Calculated properties

| Compound | Space group | Case | Theory | Remark | Result | experiment |
|---|---|---|---|---|---|---|
| TiV2Si2C5 | R3m, No. 160 | - | MS2 | - | density of states within about 0.2 eV of the Fermi level 0.414 states/eV per atom | - |
| SnSi2C3 | P3m1, No. 156 | - | SevenNet-l3i5 (machine-learned potential) | - | shear modulus (Hill average) 80.30 GPa; Young's modulus (Hill average) 204.2 GPa; elastic constant C11 276.1 GPa; elastic constant C12 117.2 GPa; elastic constant C13 54.65 GPa; elastic constant C33 334.6 GPa | - |
| In2PAs | P3m1, No. 156 | +3% (0001) biaxial strain | DFT-r2SCAN | without LO-TO splitting | top optical phonon 318 cm-1 | - |
| LiI | Fm-3m | at 1 GPa | DFT-r2SCAN | - | lattice constant a 5.914 Å; density 4.298 g/cm³; mean distance to the nearest neighbour 2.957 Å; shortest distance from Li to its first shell of neighbours 2.957 Å; longest distance from Li to its first shell of neighbours 2.957 Å; change in volume -3.970 % | LiI (Fm-3m) at ambient pressure: density 4.06 g/cm³ (activated scintillator); LiI (rock salt, Fm-3m) at ambient pressure: a = 6 Å (X-ray diffraction) |
| Cd2SSe | P3m1, No. 156 | - | DFT-PBEsol | - | lowest optical phonon at the zone centre (negative if imaginary) 36.92 cm⁻¹ | - |
| Hf5S6Se4 | P3m1, No. 156 | - | PET-MAD-S 1.6+D3(BJ) (machine-learned potential) | - | volume 23.4 Å³/atom | - |
| Sc2AlGaP4 | P4/mmm, No. 123 | - | DFT-PBE | - | volume 18.2 Å³/atom | - |
| PbFBr | P4/nmm, No. 129 | - | DFT-PBE | - | volume 25.4 Å³/atom | volume 22.10 Å³/atom (diffraction) |
| AuCu3Sn4 | C2/m | - | DFT-PBE | - | density of states within about 0.2 eV of the Fermi level 0.342 states/eV per atom | - |
| Ga4TeSeS2 | P3m1, No. 156 | - | PBE+D3(BJ) | - | density 4.713 g/cm³; mean distance to the nearest neighbour 2.444 Å; lattice constant a 3.769 Å; lattice constant c 15.74 Å; mean distance from the Ga site to its 4 nearest neighbours 2.460 Å | - |
| Ta3Nb3Br16 | Cm | +0.5% biaxial strain in the (001) plane | rev-vdW-DF2 | - | energy relative to the unstrained cell 0.495 meV/atom; mean in-plane stress, positive in tension 0.617 GPa | - |
| WSi | Cmmm | on the lattice of TiSi | DFT-PBEsol | - | density of states within about 0.2 eV of the Fermi level 0.736 states/eV per atom; mean Fermi velocity 6.759 10⁵ m/s | - |
| KAgO | F-43m, No. 216 | - | RPBE | - | volume 20.7 Å³/atom | KAgO (I-4m2): volume 22.20 Å³/atom (diffraction) |
| Nb2WMoS8 | Pmm2 | +3% biaxial strain in the (010) plane | r2SCAN+rVV10 | - | lattice constant a 3.356 Å; lattice constant b 11.91 Å; lattice constant c 5.820 Å; density 5.155 g/cm³; mean distance to the nearest neighbour 2.458 Å; shortest distance from Mo to its first shell of neighbours 2.452 Å | - |
| GaAl2N3 | P3m1, No. 156 | -1% (11-20) biaxial strain | HSE06@PBE | - | calculated band gap 4.30 eV | GaAl2N3 (alloy, P63mc): band gap 4.87 eV (film, optical transmittance and reflectance) |
| CuInF4 | C2/m | -2.4% biaxial strain in the (001) plane | PET-OMat-S+D3(BJ) (machine-learned potential) | without LO-TO splitting | top optical phonon 437 cm-1 | - |
| WAsF | P-6m2, No. 187 | in the unit cell of WPF | rev-vdW-DF2 | - | density of states within about 0.2 eV of the Fermi level 0.861 states/eV per atom | - |
| PbTiO3 | Pm-3m, No. 221 | in the unit cell of PbZrO3 | DFT-PBE | - | mean distance to the nearest neighbour 2.267 Å; mean distance from the Ti site to its 6 nearest neighbours 2.094 Å | - |
| Sr2BiTaO6 | Amm2 | - | HSE06@PBE | - | calculated smallest direct gap 4.796 eV | - |
| PI3 | R-3, No. 148 | - | CHGNet 0.3.0+D3(BJ) (machine-learned potential) | - | volume 37.7 Å³/atom | - |
| LiMnPO4 | Pnma | +3% uniaxial strain along [001] | DFT-PBEsol | not the ground state | lattice constant a 10.29 Å; lattice constant b 6.051 Å; lattice constant c 4.861 Å; density 3.441 g/cm³; mean distance to the nearest neighbour 1.714 Å; shortest distance from O to its first shell of neighbours 1.537 Å | LiMnPO4 (Pnma): a = 10.46, b = 6.1, c = 4.744 Å (diffraction, on the paper's own axes); unstrained LiMnPO4 (lithiophilite, olivine type, Pnma): density 3.44 g/cm³ (calculated from X-ray cell) |
| HgAl2Te4 | I-4, No. 82 | - | DFT-PBEsol | - | calculated smallest direct gap 1.216 eV | - |
| YInN2 | P4/mmm, No. 123 | - | RPBE | - | shear modulus (Hill average) 95.98 GPa; Young's modulus (Hill average) 234.8 GPa; elastic constant C11 280.9 GPa; elastic constant C12 55.23 GPa; elastic constant C13 87.55 GPa; elastic constant C33 249.5 GPa | - |
| ZrMo2O8 | P-3m1, No. 164 | - | PBE+D3(BJ) | without LO-TO splitting | top optical phonon 986 cm-1 | - |
| Fe2CoPtNi4 | Pmm2, No. 25 | [010] axis strained uniaxially by +4.5% | DFT-PBEsol | - | lattice constant a 3.514 Å; lattice constant b 3.768 Å; lattice constant c 6.918 Å; density 10.88 g/cm³; mean distance to the nearest neighbour 2.435 Å; shortest distance from Pt to its first shell of neighbours 2.525 Å | - |
| FeCoC2 | Pmc21, No. 26 | in the unit cell of FeCoB2 | vdW-DF-cx | - | net moment 0.09 μB/atom | - |
| MgZnCl4 | Cmmm | - | PBEsol+D3(BJ) | - | energy of formation -1.58 eV/atom | - |
| InGa4YN6 | P3m1, No. 156 | - | MACE-MPA-0 (machine-learned potential) | without LO-TO splitting | top optical phonon 654 cm-1 | - |
| Hg2Nb2O7 | Fd-3m, No. 227 | -0.5% (001) biaxial strain | DFT-PBEsol | - | energy relative to the unstrained cell 0.484 meV/atom; mean in-plane stress, positive in tension -1.279 GPa | - |
| hexagonal diamond Si | - | [0001] axis strained uniaxially by +1.6% | DFT (LDA) | - | volume 19.9 Å³/atom | unstrained Si (Fd-3m): volume 20.02 Å³/atom (298 K, diffraction) |
| TaWSe2S2 | P3m1, No. 156 | - | DFT (LDA) | - | density of states within about 0.2 eV of the Fermi level 0.429 states/eV per atom | - |
| Pt2PdNiSi4 | Pm, No. 6 | -1.5% (001) biaxial strain | MACE-MPA-0 (machine-learned potential) | - | volume 14.1 Å³/atom | - |